First-principles data

compound & symmetry & system & theory & volume [Å³/atom] & observed \\
\hline
YOBr (yttrium oxybromide) & #166 & - & r2SCAN+D3(BJ) & 20.8 & - \\
Ta2Si (ditantalum silicide) & #140 & [100] axis strained uniaxially by +2.4% & MACE-MPA-0 (machine-learned potential) & 16.3 & - \\
yttrium tin arsenide YSn3As4 & #221 & - & DFT-PBEsol & 23.8 & - \\
Ga2O3 (gallium oxide) & #148 & - & SCAN+rVV10 & 10.1 & Ga2O3 (C2/m): volume 10.44 Å³/atom (273 K, diffraction) \\